First-principles data

PET-OMat, harmonic, on a structure that the potential relaxed and DFT didn't run on manganese tungsten oxide (MnWO4) (P2/c) (remark: without LO-TO splitting) finished: ω_max(Γ) = 833 cm-1 [measured: highest zone-centre phonon = 885 cm⁻¹ (wolframite, highest Raman-active mode (Ag); infrared modes not listed, Raman spectroscopy)]
PBE0 run on rhombohedral lanthanum aluminium oxide finished: lattice parameter a = 5.360 Å, c lattice constant = 13.072 Å [measured: a = 3.79 Å (pseudo-cubic perovskite, single crystal, pseudo-cubic lattice parameter)]
BEEF-vdW run on Na7Co2O6 (C2/c) finished: lattice parameter a = 14.872 Å, b lattice parameter = 5.818 Å, c lattice constant = 10.658 Å, lattice parameter β = 105.19 degrees
BEEF-vdW run on CsCl-type LuPd (Pm-3m) finished: cell volume per atom = 20.9 Å³/atom [measured: volume = 20.04 Å³/atom (diffraction)]
MS2 run on Nd3Ni13B2 (P6/mmm) finished: lattice parameter a = 4.963 Å, c lattice constant = 10.761 Å [measured: a = 5.005, c = 10.904 Å (hexagonal, X-ray diffraction)]
DFT (r2SCAN) run on alpha-As2Te3 (C2/m) finished: G_iso = 12.8 GPa, orientation-averaged Young's modulus = 31.2 GPa, effective isotropic Poisson ratio = 0.216, elastic tensor component C11 = 23.8 GPa, elastic tensor component C12 = 5.5 GPa, elastic tensor component C13 = 4.2 GPa
DFT (LDA) run on FeGe(OH)6 (P1) finished: Fe spin moment = 3.35 Bohr magnetons
BEEF-vdW run on Na2In2SiS6 (Cc) finished: lattice parameter a = 12.230 Å, b lattice parameter = 7.920 Å, c lattice constant = 12.510 Å, lattice parameter β = 108.25 degrees
r²SCAN+rVV10 run on caesium hexafluorohafnate (Cs2HfF6) (P-3m1) (remark: without LO-TO splitting) finished: ω_max(Γ) = 586 cm-1
vdW-DF2 run on neodymium ferrite perovskite (remark: in its own antiferromagnetic order; 4f moments left out) finished: net magnetization = 0.00 μ_B/atom
rVV10 run on terbium tetraboride (TbB4) (P4/mbm) finished: B_0 = 179 GPa [measured: bulk modulus = 176.1 GPa (powder, 295 K, diamond-cell XRD to 10 GPa)]
PBE+D3 run on PdGa (P213) finished: longitudinal sound velocity = 4.79 km/s, transverse sound speed c_T = 2.43 km/s, Debye temperature (Θ_D) = 332 K